Simulation summary

We ran GGA-PBE on the (10-10) surface of CdMnTe2 in P-3m1 (14.7 Å film) (remark: not the ground state) and found that its surface energy is 0.27 J/m^2.

We ran GGA-PBEsol on Ca2ZnN2 in I4/mmm, #139 and found that its conduction-band effective mass is 1.22 m₀.

When a (100)-oriented surface of NaAlGe in P4/nmm, #129 (6.2 Å film) is calculated with r²SCAN, the work function φ is 3.74 eV.

When a (11-20)-oriented surface of TaCu in R-3m, #166 (8.4 Å film) is calculated with MACE-MPA-0 (machine-learned potential), the surface energy is 1.83 J/m^2.

We ran GGA-PBEsol on Te in P4/mmm and found that its near-Fermi-level density of states (DOS, window half-width ≈ 0.4 eV) is 0.571 states/eV per atom.

When the N(O) defect (next to 1 Ge and 2 Sn) in ordered Sn0.5Ge0.5O2 in Cmmm, #65 (1 in 16) is calculated with GGA-PBEsol, the net magnetic moment of the simulation cell (spin only) is 1 Bohr magnetons.

When Ga2AsN in Cm, #8 is calculated with r²SCAN, the average bond length from N to its 4 closest atoms is 2.007 Å and the average bond length from As to its 4 closest atoms is 2.419 Å.

When the v(Se)[0] defect in Mg2Cd2S3Se in Cmmm, #65 (under -1% of biaxial strain in the (010) plane ({001} on the underlying tetragonal axes), 32-atom cell, from the pure elements) is calculated with LDA (remark: doubtful: it includes the strain energy of another functional's geometry), the formation enthalpy is 2.77 eV.

When the C(N) defect (next to 2 Ge and 1 Si) in ordered Ge1.5Si1.5N4 in R3, #146 (1 in 16) is calculated with GGA-PBE, the lattice parameter a is 9.465 Å, the lattice constant c is 5.856 Å, the average bond length at the dopant site (3 nearest neighbors) is 1.881 Å and the volume change per atom is 1.094 %.

We ran SCAN on the Br(S) defect (next to 1 Cd and 3 Mg) in ordered Mg0.5Cd0.5S in R3m, #160 (1 in 14) and found that its calculated largest energy gap near the Fermi level is 2.223 eV and its calculated E_LUMO − E_HOMO is 0.000 eV.

When the (111) surface of Co in Fm-3m (16.0 Å film) is calculated with GGA-PBEsol, the net spin moment is 1.64 μ_B/atom.

We ran r²SCAN on a nanosheet of 2H-tantalum(IV) sulfide (4 layers) and found that its work function φ is 6.09 eV. Measurements on TaS2 (P63/mmc) find a work function of 5.6 eV.

When the Cu(i)[0] defect in rock-salt magnesium sulphide (32-atom cell, Mg-rich) is calculated with GGA-PBE (remark: doubtful: it includes the strain energy of another functional's geometry), the formation enthalpy is 3.87 eV.

We ran SevenNet-l3i5+D3(BJ) (machine-learned potential) on the (11-20) surface of RbSbF6 in R-3 (11.6 Å film) and found that its surface energy is 0.19 J/m^2.

When a (0001)-oriented surface of Hf3Sb in P6_3/mmc, #194 (10.3 Å film) is calculated with LDA (remark: doubtful: it includes the strain energy of another functional's geometry), the surface energy is 1.40 J/m^2.

When the In(i)[0] defect in InAl2P3 in I-4m2, #119 (30-atom cell, from the pure elements) is calculated with PET-OMAD-S (machine-learned potential), the formation enthalpy is 3.47 eV.